{"formula": "Nb3TaTi2", "sg": "#65", "xc": "PET-OMAD-S (machine-learned potential)", "remark": "without LO-TO splitting", "top optical phonon [cm⁻¹]": 218}
{"formula": "wolframite-type magnesium molybdate", "xc": "HSE06+BSE", "binding energy of the lowest direct exciton [eV]": 0.731, "energy of the lowest bright exciton [eV]": 3.309, "refractive index at 589 nm with excitons": 2.367, "experimental value": "MgMoO4 (C2/m): refractive index = 1.83 (powder, at 589 nm, middle principal value, grain immersion in white light)"}